| crystal | space group | case | functional | remark | result | measured |
|---|---|---|---|---|---|---|
| kesterite Cu2ZnGeS4 | I-4 | - | MS2 | - | calculated energy band gap 1.0 eV | band gap 2.25 eV (single crystal, spectroscopic ellipsometry at room temperature) |
| B1 GdN | - | - | r2SCAN+D4 | - | site-resolved spin magnetic moment of Gd 6.92 μB | GdN (Fm-3m): ordered moment 7 μB (film, 79.4 nm, for Gd, SQUID saturation magnetisation) |
| hexagonal TbInO3 | P63cm | - | PBE0 | - | a 6.309 Å; unit-cell edge length c 12.258 Å | a = 6.309, c = 12.307 Å (273 K, diffraction) |
| orthorhombic As2O5 | - | - | rev-vdW-DF2 | - | volume 12 Å^3/atom | volume 12.07 Å³/atom (diffraction) |
| demicheleite-(Br) (BiSBr) | - | - | DFT (LDA) | - | volume 25 Å^3/atom | volume 26.00 Å³/atom (diffraction) |
| CuSiO3·H2O | R-3 | - | PBE0 | - | formation energy from the elements -1.7 eV/atom | formation enthalpy -324.8 kcal/mol for CuSiO3(H2O) (dioptase) |
| hausmannite (Mn3O4) | - | - | optB88-vdW, Reuss's bound, as under hydrostatic pressure | - | bulk modulus 126 GPa | bulk modulus 137 GPa (hausmannite, powder, isothermal, K' assumed 4, diamond anvil cell XRD) |
| Ba4Ga4SnSe12 | P-421c | - | SCAN | - | volume 29 Å^3/atom | volume 28.69 Å³/atom (153 K, diffraction) |
| half-Heusler ZrCoSb | F-43m | - | DFT-PBEsol | - | bulk modulus 150 GPa | bulk modulus 135 GPa |
| rock-salt BaSe | Fm-3m | on the r2SCAN+rVV10 structure | an optimally tuned hybrid with spin-orbit coupling | - | calculated minimum direct energy gap 3.67 eV | smallest direct gap 3.66 eV (NaCl type, single crystal, 2 K, direct gap at X point) |
| 2H-SnS2 | P-3m1 | - | revPBE+D3 | without LO-TO splitting | top zone-centre optical mode 336 1/cm | highest zone-centre phonon 339 cm⁻¹ (single crystal, room-temperature far-infrared reflectivity) |
| cubic Laves phase ZrFe2 | - | - | DFT (r2SCAN) | - | a 7.101 Å | a = 7.064 Å (polycrystal, X-ray diffraction at room temperature) |
| beta-HfB2O5 | - | - | vdW-DF-cx | - | volume 8 Å^3/atom | - |
| Pt2B | P63/mmc | - | DFT-PBE | - | formation energy from the elements -0.2 eV/atom | - |
| pyrophanite (MnTiO3) | - | - | DFT-PBEsol | - | formation energy from the elements -2.4 eV/atom | formation enthalpy -1358.5 kJ/mol (298 K) |
| B20 FeGe | P213 | - | PBE0 | in its own antiferromagnetic order | net magnetic moment μ 0.0 μB/atom | saturation moment per atom 0.5 μB (cubic B20) |
| rocksalt RbI | - | - | PBE0 | - | formation energy from the elements -1.7 eV/atom | formation enthalpy -330 kJ/mol (298 K, thermochemical table) |
| BaMn2P2 | I4/mmm | - | DFT (r2SCAN) | - | single-crystal elastic constant C33 91.3 GPa; single-crystal elastic constant C44 28.3 GPa; single-crystal elastic constant C66 41.1 GPa | - |
| fcc Cu | - | - | vdW-DF2 | - | volume 13 Å^3/atom | volume 11.50 Å³/atom (diffraction) |
| Fe2BP3O12 | P63/m | based on the r²SCAN + U crystal structure | r2SCAN+U with independent particles and HSE06's gap, where absorption reaches 1 per μm | - | calculated E_g,opt 4.15 eV | - |
| GdFe3(BO3)4 | R32 | - | r2SCAN+D3 | - | single-crystal elastic constant C33 214 GPa; single-crystal elastic constant C44 48.6 GPa; single-crystal elastic constant C66 71.3 GPa | - |
| Li4GeS4 | Pnma | - | B3LYP | - | volume 19 Å^3/atom | volume 18.59 Å³/atom (diffraction) |
| K2Mo3O10 | C2/c | - | RPBE | it relaxed far from the starting structure | a 14.456 Å; lattice constant b 9.082 Å; unit-cell edge length c 9.027 Å; β angle 97.95 degrees | - |
| kagome Fe3Sn2 | R-3m | - | vdW-DF2 | - | sound velocity, longitudinal 4.12 km/s; transverse sound velocity v_t 2.32 km/s; Debye temperature θ_D 294 K | - |
| β-K3AlF6 | - | - | BEEF-vdW | - | formation energy from the elements -3.3 eV/atom | K3AlF6 (tetragonal, I41/a): formation enthalpy -3326.3 kJ/mol (298 K) |
| cristobalite-type BPO4 | I-4 | - | LAK | - | a 4.338 Å; unit-cell edge length c 6.658 Å | a = 4.342, c = 6.645 Å (tetragonal) |
| NdAlGe | I41md | - | AM05 | - | sound velocity, longitudinal 5.12 km/s; transverse sound velocity v_t 3.08 km/s; Debye temperature θ_D 363 K | - |
| Sr2CuO2Br2 | I4/mmm | based on the r²SCAN-rVV10 crystal structure | r2SCAN+rVV10 with independent particles and HSE06's gap | - | ε_∞ 4.03 | - |
| Mo2S3 | P21/m | - | PET-OMATPES (a learned potential that was trained on r2SCAN), at its own relaxed structure and not DFT's | - | volume 17 Å^3/atom | volume 16.48 Å³/atom (diffraction) |
| orthorhombic Ta3N5 | - | - | hybrid DFT (HSE06) | - | highest zone-centre mode frequency (LO/TO splitting included) 979 1/cm | - |
| tellurantimony (Sb2Te3) | - | - | BEEF-vdW | - | bulk modulus 11 GPa | bulk modulus 36.1 GPa (alpha, rhombohedral, powder, equation of state from earlier experiments) |
| perovskite YTiO3 | - | - | DFT (LDA) | - | formation energy from the elements -3.6 eV/atom | - |